crystal & symmetry & method & B0 [GPa] & measured \\
\hline
Ba2Sn & Pnma & r2SCAN & 22 & - \\
BaMnPd6 & Fm-3m, no. 225 & r2SCAN & 114 & - \\
Co13O16 & R-3m & r2SCAN+U & 184 & - \\
NaHg4SbTe3 & R3, no. 146 & r2SCAN+rVV10 & 24 & - \\
MgB2C2 & Pbcn & r2SCAN+rVV10 & 166 & - \\
FeN & P42/mnm, no. 136 & r2SCAN & 163 & FeN (P63/mmc): bulk modulus 185 GPa (single crystal, single-crystal synchrotron XRD in a diamond anvil cell) \\
Cu2GeO4 & I41/a, no. 88 & r2SCAN+U+rVV10 & 118 & - \\
SiP2O7 & P-1, no. 2 & r2SCAN & 121 & - \\
AcFeNiGe2 & I-4m2 & r2SCAN & 89 & - \\
Ca3Sc2Si3O12 garnet & - & r2SCAN & 144 & - \\
Ca2Hf7O16 & R-3, no. 148 & r2SCAN & 195 & - \\
Y2Mn3Ni & R-3m & r2SCAN & 65 & - \\